[DFT (r2SCAN)] delta-ZrH2 [Fm-3m]: volume = 9.2 Å³ per atom; vs lab value: ZrH2 (I4/mmm): volume 9.09 Å³/atom (diffraction)
[PET-OMat-S (machine-learned potential)] orthorhombic HfNbVIrO8 [Pmmm]: bulk modulus = 213 GPa
[PET-OMat-S (machine-learned potential)] hexagonal Sc2AlSb3 [P-6m2]: elastic constant C11 = 76.77 GPa, elastic constant C12 = 43.10 GPa, elastic constant C13 = 51.07 GPa, elastic constant C33 = 77.17 GPa, elastic constant C44 = -79.25 GPa
[PW91] ordered Sb2S1.5Se0.5Te, atomically thin sheet, uniaxial Δa/a0 = +4% at fixed transverse dimensions, with a the shortest lattice vector (remark: doubtful): electron affinity = 4.87 eV
[DFT (PBE)] monoclinic Zn2Ta2O7 [C2/m]: electron effective mass = 1.21 electron masses
[DFT (PBE)] tetragonal Sr5Ge3H [I4/mcm]: density = 4.147 g/cm³, mean distance to the nearest neighbour = 2.717 Å, lattice constant a = 8.191 Å, lattice constant c = 15.68 Å, mean distance from the Sr site to its first shell of neighbours = 2.909 Å
[DFT (PBE)] B2 MgAg, (001) in-plane biaxial strain of +1.5%: lowest optical phonon at the zone centre (negative if imaginary) = 189.0 cm⁻¹
[PBE+D3(BJ)] monoclinic In4Ga2N3As3 [Cm]: volume = 19.9 Å³ per atom
[DFT (PBE)] trigonal ordered Si0.5Sn0.5 [P3m1], (0001) in-plane biaxial strain of -1%: energy relative to the unstrained cell = 2.423 meV/atom, mean in-plane stress, positive in tension = -1.411 GPa
[TPSS] trigonal InAl2BAs4 [P3m1]: volume = 22.3 Å³ per atom
[DFT (PBE)] Ti6AlSiC4 [P-6m2], +1% uniaxial strain along [1-100]: mean transverse strain = -0.198 %
[DFT (PBE)] orthorhombic Zn3V2O8 [Cmce], (100) in-plane biaxial strain of +2.4%, no out-of-plane cell relaxation (remark: doubtful): hole mass (harmonic mean over directions) = 1.603 m_e